Computed values

crystal; symmetry; case; method; remark; result; lab value
Re₅Si₃ (rhenium silicide); #140; (112) surface; r2SCAN; -; surface energy 2.11 J/m²; -
Sr₂MnIrSi₂ (strontium manganese iridium silicide); #115; -; r2SCAN; -; volume 24.5 Å³ per atom; -
intermetallic La₃Mg₃Ni₂Au; #189; compare: mixture; LDA against the same mixture; -; energy in LDA above the mixture of its competing phases 8 meV per atom; -
zinc-blende GaSb; F-43m; -; r²SCAN+rVV10; -; magnetic moment 0.00 μB per atom; -
intermetallic LaCuSn; #187; -; r2SCAN; -; volume 25.4 Å³ per atom; -
B1 TbTe; -; -; r2SCAN; -; formation energy -1.54 eV per atom; formation enthalpy = -340 kJ/mol (powder, 298 K, EMF of concentration cells)
BiCoO₃ (bismuth cobalt oxide); #11; -; r²SCAN+U; -; magnetic moment 0.00 μB per atom; -
TlBO₃; #62; -; r²SCAN+rVV10; -; "density 8.15 g/cm³; energy above competing phases 158 meV/atom; cohesive energy 5.04 eV/atom"; -
YZr4Si3; Cmcm; -; r2SCAN; -; "density 5.53 g/cm³; energy above competing phases 44 meV/atom; cohesive energy 5.94 eV/atom; states at Fermi level 0.42 per eV per atom"; -
VMo₃S₇ (vanadium molybdenum sulfide); #146; -; r2SCAN; -; formation energy -0.95 eV per atom; -
Sr₅La₇Cu₁₂O₃₆ (strontium lanthanum copper oxide); #111; -; r2SCAN; -; "density 6.75 g/cm³; energy above competing phases 37 meV/atom; cohesive energy 5.07 eV/atom; states at Fermi level 0.21 per eV per atom"; -
intermetallic Ba₂Pt₂Cd; #71; -; PBE; -; formation energy -0.66 eV per atom; -
SnS doped to 10^19.3 cm⁻³ with sodium and grown at 650 °C in 10^0 bar of hydrogen with the anion chemical potential a fraction 1 of the way from the anion-poor to the anion-rich limit; -; -; r²SCAN; hydrogen from H2 or its compound with the anion, whichever gives it the lower chemical potential; "log10 of the holes per cm³ 20.34; log10 of the compensating charge per cm³ 14.8; log10 of the solubility per cm³ 20.68; supersaturation -0.383 eV"; -
InN (indium nitride); #216; (110) surface; r²SCAN+rVV10; -; ionization energy 5.34 eV; -
Sr₄CoNbO₈ (strontium cobalt niobium oxide); #65; -; r²SCAN+U; -; magnetic moment 0.00 μB per atom; -
CaNd2SnC; P4/mmm; -; r2SCAN; -; formation energy -0.57 eV per atom; -
InGaSiTe₄; #82; -; r2SCAN; -; volume 34.8 Å³ per atom; -
scheelite LiYF₄; -; -; rVV10; -; formation energy -3.93 eV per atom; -
ZrNi₂Te (zirconium nickel telluride); #225; -; PBE; -; magnetic moment 0.00 μB per atom; -
RbPbBr₃ (rubidium lead bromide); #63; Se at the Br position; r²SCAN+rVV10; -; "defect's Huang-Rhys factor 71.7; room-temperature width of the acceptor's emission band 0.51 eV"; -
PdAu₂TiO₆ (palladium gold titanium oxide); #12; -; rev-vdW-DF2; -; volume 13.8 Å³ per atom; -
beta-SrCN₂; -; -; r²SCAN+rVV10; -; magnetic moment 0.00 μB per atom; -
BaPdH₂ (barium palladium hydride); #123; (110) surface; r2SCAN; -; work function 3.02 eV; -
Ba3Nb8O13; Pmmm; (001) surface; r²SCAN+rVV10; -; surface energy 1.33 J/m²; -